PuC10O2N2H10Cl4 (P-1): calculated and measured properties

Volume. Experiment gives 12.79 Å³/atom (100 K, diffraction). Calculations give 12.46 Å³/atom with r2SCAN+rVV10.